| crystal | space group | theory | remark | volume per atom [Å³/atom] | measured |
|---|---|---|---|---|---|
| MnP-type NiSi | Pnma | PET-OMat-S (machine-learned potential) | - | 12.1 | volume 12.15 Å³/atom (diffraction) |
| InGaN2 | Pmc2_1 | DFT-LDA | - | 13.0 | - |
| Zn4S2SeTe | Pm | GGA-PBEsol | - | 22.1 | - |
| LiCa4GaAs4 | Cm | GGA-PBE | - | 24.5 | - |
| B2 CoFe | Pm-3m | vdW-DF | - | 12.2 | volume 11.66 Å³/atom (diffraction) |
| HfSnS2Se2 | Pm | rev-vdW-DF2 | - | 24.7 | - |
| rock-salt SnTe | Fm-3m | MACE-MPA-0 (machine-learned potential) | - | 32.7 | volume 31.55 Å³/atom (diffraction) |
| Rb4IrAuC4 | P-3m1 | GGA-PBE | - | 27.7 | - |
| Pt3Hg | Pm-3m | GGA-PBEsol | - | 16.1 | - |
| Be2BiI | P3m1 | PET-OMat-S (machine-learned potential) | doubtful: it relaxed to a cell whose proportions differ from the given one's by over 8% | 28.7 | - |
| NbWMo | Fmm2 | GGA-PBEsol | - | 16.1 | - |
| CdSnPbCl6 | P312 | DFT-LDA | - | 26.5 | - |
| CuPt-ordered GaAlAs2 | - | MACE-MPA-0 (machine-learned potential) | - | 23.5 | - |
| 9R Li | R-3m | MEAM (force field) | - | 21.3 | volume 21.06 Å³/atom (20 K, diffraction) |
| Ga5P2As2Sb | Imm2 | GGA-PBEsol | - | 22.7 | - |
| LaYGa2O6 | I-42m | GGA-PBEsol | - | 11.3 | - |
| Hf2VNbN4 | Pmm2 | r²SCAN | - | 10.7 | - |
| ferroelectric LiNbO3 | R3c | PET-OMat-S+D3(BJ) (machine-learned potential) | - | 10.7 | volume 10.62 Å³/atom (300 K, diffraction) |
| HfZrTi2O8 | C222 | PET-OMAD-S (machine-learned potential) | - | 12.6 | - |
| BaGaAu4 | P6/mmm | PET-OMAD-S (machine-learned potential) | - | 22.6 | - |
| In3GaP2As2 | Pm | GGA-PBEsol | - | 25.3 | - |
| Ba2HfZrO6 | P4/mmm | GGA-PBEsol | - | 14.5 | - |
| monoclinic KO3Cl | P21/m | r²SCAN | - | 16.9 | volume 17.05 Å³/atom (diffraction) |
| VAlBi | P3_112 | GGA-PBE | - | 18.8 | - |